First-principles data

Task: estimate the r2SCAN+rVV10 result for Bi$_{2}$CrS$_{4}$ in C2/m.
Answer: mean atomic volume 21 A^3/atom

Q: What does r²SCAN give for SrCoMnN$_{2}$ in Pmmn?
A: The mean atomic volume is 13 A^3/atom.

Q: What does r²SCAN give for AlB2-type yttrium diboride?
A: The mean atomic volume is 12 A^3/atom.
When it is measured, the volume is 11.98 Å³/atom (diffraction).

Task: estimate the r2SCAN+rVV10 result for KCrSb in P4/nmm.
Answer: mean atomic volume 30 A^3/atom

Task: estimate the r2SCAN+rVV10 result for InAlSnO$_{5}$ in P2$_{1}$/c.
Answer: mean atomic volume 12 A^3/atom

Q: What does r²SCAN give for Ga$_{5}$C in C2/m?
A: The mean atomic volume is 19 A^3/atom.

Q: What does r2SCAN+U give for CuNiHfO$_{4}$ in P$\bar{1}$?
A: The mean atomic volume is 10 A^3/atom.

Q: What does r2SCAN+U give for Cu$_{4}$FeTiO$_{6}$ in P$\bar{1}$?
A: The mean atomic volume is 12 A^3/atom.

Q: What does r2SCAN+rVV10 give for KTaO$_{2}$ in P6$_{3}$/mmc?
A: The mean atomic volume is 12 A^3/atom.

Task: estimate the r²SCAN result for Mn$_{5}$Si$_{3}$B in P6$_{3}$/mcm.
Answer: mean atomic volume 11 A^3/atom

Task: estimate the HSE result for CaZn$_{3}$Fe$_{8}$O$_{16}$ in C2.
Answer: mean atomic volume 11 A^3/atom

Task: estimate the r²SCAN result for Nb2Fe in P-3m1.
Answer: mean atomic volume 16 A^3/atom

Q: What does r²SCAN give for Ni2AlZr2N5 in P-1?
A: The mean atomic volume is 10 A^3/atom.

Task: estimate the r²SCAN result for magnesium zirconate in R$\bar{3}$.
Answer: mean atomic volume 12 A^3/atom

Q: What does r²SCAN give for V$_{6}$Fe$_{3}$B in Cmcm?
A: The mean atomic volume is 12 A^3/atom.

Task: estimate the r²SCAN result for Ca$_{2}$Fe$_{4}$Si$_{3}$As in Amm2.
Answer: mean atomic volume 16 A^3/atom

Task: estimate the r2SCAN+rVV10 result for PbTiO$_{4}$ in P2$_{1}$2$_{1}$2.
Answer: mean atomic volume 12 A^3/atom

Q: What does r²SCAN give for tetragonal La2CuSiN4 in P4mm?
A: The mean atomic volume is 13 A^3/atom.

Task: estimate the r²SCAN result for CrOsO$_{4}$ in Pnc2.
Answer: mean atomic volume 10 A^3/atom

Q: What does r²SCAN give for strontium carbide in C2/m?
A: The mean atomic volume is 17 A^3/atom.
In the lab, SrC2 (I4/mmm) shows a volume of 19.09 Å³/atom (diffraction).

Task: estimate the r²SCAN result for Sc$_{2}$FeRh$_{4}$AlB$_{2}$ in Pmc2$_{1}$.
Answer: mean atomic volume 13 A^3/atom

Q: What does r2SCAN+rVV10 give for antimony pentoxide in C2/c (without spin polarization)?
A: The mean atomic volume is 11 A^3/atom.
When Sb2O5 (C2/c) is measured, the volume is 11.37 Å³/atom (diffraction).

Q: What does r2SCAN+rVV10 give for beta-tin?
A: The mean atomic volume is 27 A^3/atom.
As measured, Sn (I41/amd) has a volume of 27.06 Å³/atom (298 K, diffraction).

Q: What does vdW-DF3-opt2 give for Ge$_{2}$Sb$_{2}$Te$_{2}$Se$_{3}$ in C2/m?
A: The mean atomic volume is 27 A^3/atom.